When Pb2SeSO6 (Pm) is calculated with PBE, the atomic volume is 16.1 Å^3/atom.
When HfSn3S2Se6 (P3m1) is calculated with PBE+D3(BJ), the atomic volume is 24.6 Å^3/atom.
We ran PBE on Cs2PtCl3I3 (R3m) and found that its atomic volume is 40.1 Å^3/atom.
Experiment gives unstrained SnO2 (P42/mnm) a volume of 11.92 Å³/atom (diffraction). When rutile SnO2 (P4_2/mnm) (-1% isotropic strain within the (001) plane) is calculated with PBE+D3, the atomic volume is 12.5 Å^3/atom.
When K3NaCrCl6 (R-3m) (P = 4 GPa) is calculated with PBEsol, the atomic volume is 23.8 Å^3/atom.
Measurements on unstrained Cs2SnCl6 (Fm-3m) find a volume of 30.78 Å³/atom (diffraction). When vacancy-ordered double perovskite Cs2SnCl6 (Fm-3m) (-0.75% biaxial strain in the (001) plane) is calculated with PET-MAD-S 1.6 (machine-learned potential), the atomic volume is 31.6 Å^3/atom.
We ran PBEsol on Li16Ta2N8O (R-3) and found that its atomic volume is 9.5 Å^3/atom.
As measured, YTaO4 (P2/c) has a volume of 12.21 Å³/atom (diffraction). We ran MACE-MPA-0 (machine-learned potential) on YTaO4 (Pbcn) and found that its atomic volume is 13.1 Å^3/atom.